Compound; Space group; System; Method; Remark; Result; measured
GeMg2O6Sn; R3; -; MACE-MPA-0 (machine-learned potential); -; "elastic stiffness coefficient c44 69.00 GPa; isotropic Poisson ratio (VRH) 0.272; speed of sound (longitudinal, polycrystalline) 7.093 km s⁻¹; polycrystalline transverse sound velocity 3.968 km s⁻¹; θ_D from elastic constants 593.0 K"; -
Ba4Fe6ReO16; C2; -; PBE+U; -; net spin moment 0.04 μB per atom; -
Ba3In2O6; I4/mmm; +1.2% uniaxial strain along [001]; GGA-PBE; -; "elastic strain energy 0.921 meV/atom; longitudinal stress in uniaxial tension (+) or compression (−) 1.357 GPa"; -
Ti; Fm-3m; -; GGA-PBE; -; volume 17.3 Å³/atom; Ti (P63/mmc): volume 17.66 Å³/atom (diffraction)
D019 SnV3; -; -; GGA-PBEsol; -; volume 15.1 Å³/atom; volume 15.99 Å³/atom (diffraction)
LaAlTa2S8; Cm; -; HSE06+D3(BJ); -; calculated direct band gap 1.743 eV; -
BaHf2O6Sr; Fm-3m; -; GGA-PBEsol; -; volume 14.1 Å³/atom; -
Fe2Co3Pt7Ni2; P4mm; -; SevenNet-0 (machine-learned potential); -; lowest zone-center optical phonon frequency (negative if imaginary) 24.42 1/cm; -
BrCu2Sb; R-3m; -; GGA-PBE; -; lowest zone-center optical phonon frequency (negative if imaginary) 29.39 1/cm; -
CaCdZnS3; P3m1; +2% biaxial strain in the (0001) plane; GGA-PBE; -; static ε_r 10.3; -
BiCd2; Fmmm; -; r2SCAN meta-GGA; doubtful: it includes the strain energy of another functional's geometry; relative energy E_rel (reference: P6/mmm structure) -38.84 meV/atom; -
SnCu; P4/nmm; -; GGA-PBEsol; -; "DOS within ~0.2 eV of E_F 0.412 states/eV per atom; average band velocity magnitude at E_F 9.271 10⁵ m/s"; -
B5Ga3N6P2; P3m1; -; r2SCAN+rVV10+SOC; -; calculated direct band gap 0.204 eV; -
Bi2SeTe2; -; 2D sheet; PBE+D3; -; lowest zone-center optical phonon frequency (negative if imaginary) 37.42 1/cm; -
AgGaO6V2; P4/mmm; -; GGA-PBE; doubtful: it includes the strain energy of another functional's geometry; ΔH_f -1.65 eV per atom; -
Sr2AuCrO4; P4/mmm; -; r2SCAN meta-GGA; "not the ground state; doubtful: it includes the strain energy of another functional's geometry"; ΔH_f -2.04 eV per atom; -